PBE+D3 predicts that fluorite-type AuGa2 has an energy of formation of -0.25 eV per atom. PET-OMAD-S (machine-learned potential) predicts that WSiC2 (P-4m2) has a volume of 11.6 Å³ per atom. PET-OMAD-S (machine-learned potential) predicts that Sc3BPb (Pm-3m) has a volume of 19.8 Å³ per atom. Experiment gives it a volume of 19.75 Å³/atom (diffraction). WC predicts that wurtzite GeC (P63mc, #186) ((0001) in-plane biaxial strain of +2%) has a theoretical smallest direct gap of 2.249 eV. PW91 predicts that HfNbCN (P3m1) has a density of states within about 0.2 eV of the Fermi level of 0.170 states/eV per atom and a mean Fermi velocity of 4.775 10⁵ m/s. GGA-PBEsol predicts that rock-salt CaTe has a volume of 31.2 Å³ per atom. Measurements on it find a volume of 31.93 Å³/atom (diffraction). WC predicts that tetragonal Cd2HgS2Se (I-4m2, #119) (remark: doubtful: it includes the strain energy of another functional's geometry) has an energy of formation of -0.44 eV per atom. PET-MAD-S 1.6 (machine-learned potential) gives antifluorite Mg2Si (uniaxial strain ∥ [111]: +1.6%) a volume of 21.4 Å³ per atom. In the lab, unstrained Mg2Si (Fm-3m) shows a volume of 21.34 Å³/atom (diffraction). r²SCAN predicts that Nb (uniaxial [110] strain of -3%, laterally clamped) has a density of states within about 0.2 eV of the Fermi level of 1.402 states/eV per atom, a mean Fermi velocity of 5.987 10⁵ m/s, a Drude plasma energy (mean over directions) of 9.572 eV, a resistivity times mean free path, ρλ (mean over directions) of 3.830 10⁻¹⁶ Ω m², an energy relative to the unstrained cell of 11.34 meV/atom and a uniaxial stress, positive in tension of -6.817 GPa. In the lab, unstrained Nb (Im-3m) shows a plasma energy of 7.21 eV (from infrared Drude fit, optical) and a product of resistivity and mean free path of 3.72 10⁻¹⁶ Ω m² (the material constant of Mayadas et al.). GGA-PBEsol predicts that BaAlGeH (P3m1) (remark: doubtful) has a hole mass (harmonic mean over directions) of 0.546 m_e. MACE-MPA-0 (machine-learned potential) gives rock-salt ScS a volume of 17.6 Å³ per atom. Measurements on it find a volume of 17.23 Å³/atom (diffraction). GGA-PBE gives gamma-MoC (uniaxial strain ∥ [11-20]: +0.75%) a volume of 10.4 Å³ per atom. r²SCAN predicts that cubic ScRu (Pm-3m, #221) (constrained to the TiRu lattice) has an elastic Debye temperature of 431.9 K. PET-OMAD-S (machine-learned potential) gives hexagonal ZnS (2.5 GPa) a bulk modulus of 88 GPa. As measured, ZnS (P63mc) at ambient pressure has a bulk modulus of 76 GPa (single crystal). GGA-PBEsol predicts that zinc-blende CdTe (F-43m) has a bulk modulus of 42 GPa. Measurements on CdTe (F-43m) find a bulk modulus of 44.5 GPa (zincblende). HSE06@PBE gives tetragonal Ga2AlP2Sb (I-4m2, #119) a theoretical band gap of 1.20 eV.